[GGA-PBEsol] BAl2AsSb2 (space group Cm): calculated minimum vertical band gap = 0.760 eV
[rev-vdW-DF2] Cs2S (space group P4_2/mnm, no. 136): mh* (harmonic average over directions) = 1.522 m0
[WC] ZnGeS2 (space group R-3m, no. 166): mean atomic volume = 17.7 Å³/atom
[revPBE] Ba2MnNiO6 (space group P4/mmm), +0.5% uniaxial strain along [110]: N(E) within ~0.2 eV of EF = 0.987 states/eV per atom, spin polarisation in the vicinity of the Fermi level = -1.12 %, maximum site-projected spin moment = 2.463 μB
[PET-OMAD-S (machine-learned potential)] Li7SbO6 (space group R3, no. 146): bulk modulus B0 = 92 GPa
[GGA-PBEsol] MgCNi3 (space group Pm-3m), at 9 GPa: calculated Eg = 0.00 eV; vs experiment: MgCNi3 (Pm-3m) at ambient pressure: band gap 0 eV (a metal, no gap)
[GGA-PBE] MoW3Se6Te2 (space group Pm, no. 6), -2.4% (001) biaxial strain (remark: doubtful): CBM effective mass = 0.40 m0
[HSE06] ScCu2InO4 (space group P-3m1), +2% biaxial strain in the (0001) plane: calculated minimum vertical band gap = 3.003 eV